Calculated properties

PET-MAD (a learned potential that was trained on r2SCAN), at its own relaxed structure and not DFT's run on tetragonal potassium bifluoride finished: formation energy = -2.45 eV per atom; vs measured: formation enthalpy -221.72 kcal/mol (α, 298 K)
AM05 run on barium hexaboride (Pm-3m) finished: elastic constant C33 = 400 GPa, elastic constant C44 = 107 GPa, elastic constant C66 = 107 GPa
PBE+U run on cubic perovskite potassium manganese fluoride (Pm-3m) finished: lattice constant a = 4.278 Å; vs measured: a = 4.19 Å (perovskite, cubic or pseudocubic perovskite cell)
PBE+D3 run on TbN (Fm-3m) finished: elastic constant C33 = 354 GPa, elastic constant C44 = 119 GPa, elastic constant C66 = 119 GPa
BEEF-vdW run on Zn3In2S6 (P3m1) finished: volume = 22.6 Å³ per atom; vs measured: volume 22.29 Å³/atom (diffraction)
HSEsol run on lead sesquioxide (P21/c) finished: volume = 15.1 Å³ per atom; vs measured: volume 15.28 Å³/atom (diffraction)
PBE+D3 run on barium manganite (P63mc) (remark: the highest of several in any direction) finished: LO phonon at Γ = 663 cm⁻¹
optB88-vdW run on AlB2-type hafnium diboride finished: isotropic shear modulus = 234 GPa, isotropic Young's modulus = 536 GPa, isotropic Poisson's ratio = 0.146, elastic constant C11 = 584 GPa, elastic constant C12 = 72.8 GPa, elastic constant C13 = 130 GPa; vs measured: shear modulus 228 GPa, Young's modulus 500 GPa (AlB2 type), Poisson's ratio 0.12 (AlB2 type)
HSE06 run on lanthanum tetraboride (P4/mbm) finished: formation energy = -0.61 eV per atom
r2SCAN+rVV10 run on chalcopyrite zinc germanium arsenide finished: formation energy = -0.21 eV per atom; vs measured: formation enthalpy -73.2 kJ/mol
BLYP run on wurtzite cadmium sulfide (P63mc) (remark: the highest polar mode's) finished: TO phonon at Γ = 204 cm⁻¹; vs measured: zone-centre TO phonon 30 meV (wurtzite, 4 K)
SCAN run on hausmannite (manganese(II,III) oxide) finished: lattice constant a = 5.739 Å, lattice constant c = 9.396 Å; vs measured: a = 5.762, c = 9.439 Å (tetragonal)
HSEsol run on BaCrO4 (Pnma) finished: lattice constant a = 8.985 Å, lattice constant b = 5.478 Å, lattice constant c = 7.254 Å; vs measured: a = 9.103, b = 5.526, c = 7.337 Å (diffraction, on the paper's own axes)
revPBE run on zirconium trisulfide (P21/m) (remark: the highest polar mode's) finished: TO phonon at Γ = 523 cm⁻¹
vdW-DF-cx run on xenotime erbium phosphate finished: lattice constant a = 6.836 Å, lattice constant c = 5.982 Å; vs measured: a = 6.863, c = 6.007 Å (zircon)
PBE0 run on CGeTi2 MAX phase (P63/mmc) finished: lattice constant a = 3.051 Å, lattice constant c = 12.965 Å; vs measured: a = 3.078, c = 12.934 Å (298 K)